crystal  space group  case  experimental value  functional  remark  result
MgIn2SnAs4 (magnesium indium tin arsenide)  I-42m, No. 121  (001)-plane biaxial strain: +1%  -  evGW0@r²SCAN  -  calculated smallest direct gap 0.818 eV
TlAsF6  R-3  -  -  r2SCAN  -  volume 15.2 Å³/atom
MoTiGeC3  P3m1, No. 156  biaxially strained by +1.6% in the (0001) plane, cell otherwise fixed  -  OFR2  -  calculated band gap 0.00 eV
MgBi4O8  P-1  +2% biaxial strain in the (001) plane, other dimensions held  -  PBEsol  -  energy relative to the unstrained cell 7.834 meV/atom; mean in-plane stress, positive in tension 3.933 GPa
Y6N3S2O  C2/m  -  -  PBEsol  -  volume 16.1 Å³/atom
BaSrAuSb (barium strontium gold antimonide)  F-43m, No. 216  -  -  PET-OMAD-S (machine-learned potential)  -  bulk modulus 38 GPa
dinickel germanide  P63/mmc, No. 194  (11-20)-plane biaxial strain: -0.5%  -  r2SCAN  -  lowest optical phonon at the zone centre (negative if imaginary) 95.32 cm⁻¹
wurtzite cadmium sulphide  P63mc, No. 186  under uniaxial strain of +2% in the [11-20] direction  unstrained CdS (wurtzite, P63mc): band gap = 2.42 eV (at Γ)  RS-DDH  -  calculated smallest direct gap 2.235 eV
intermetallic RuAgGaAl  F-43m, No. 216  -  -  PBEsol  -  lowest optical phonon at the zone centre (negative if imaginary) 123.5 cm⁻¹
Ca2PdGe  Amm2  -  -  PBEsol  -  Poisson's ratio (Hill average) 0.342; longitudinal speed of sound in a polycrystal 3.921 km/s; transverse speed of sound in a polycrystal 1.920 km/s; elastic Debye temperature 221.4 K
MgCd5Se4Te2  P31m  on the lattice of MgZn5Se4Te2  -  PBEsol  -  calculated band gap 0.98 eV
Ir2In3  P-3m1  -  -  PBEsol  -  calculated band gap 0.00 eV
CrSi2  P4/mmm  -  CrSi2 (P6422): volume = 12.02 Å³/atom (diffraction)  WC  not the ground state  volume 13.4 Å³/atom
Sr2AuAs (strontium gold arsenide)  R3m, No. 160  -  -  PBEsol+D3(BJ)  -  volume 30.2 Å³/atom
Fr2RhF5 (francium rhodium fluoride)  P4/mmm, No. 123  (001)-plane biaxial strain: -1%  -  r²SCAN+D3(BJ)  -  net moment 0.00 μB/atom
BiSb3S4Te2  Cm, No. 8  +2% strain along [010], no Poisson relaxation  -  HISS  -  calculated smallest direct gap 1.069 eV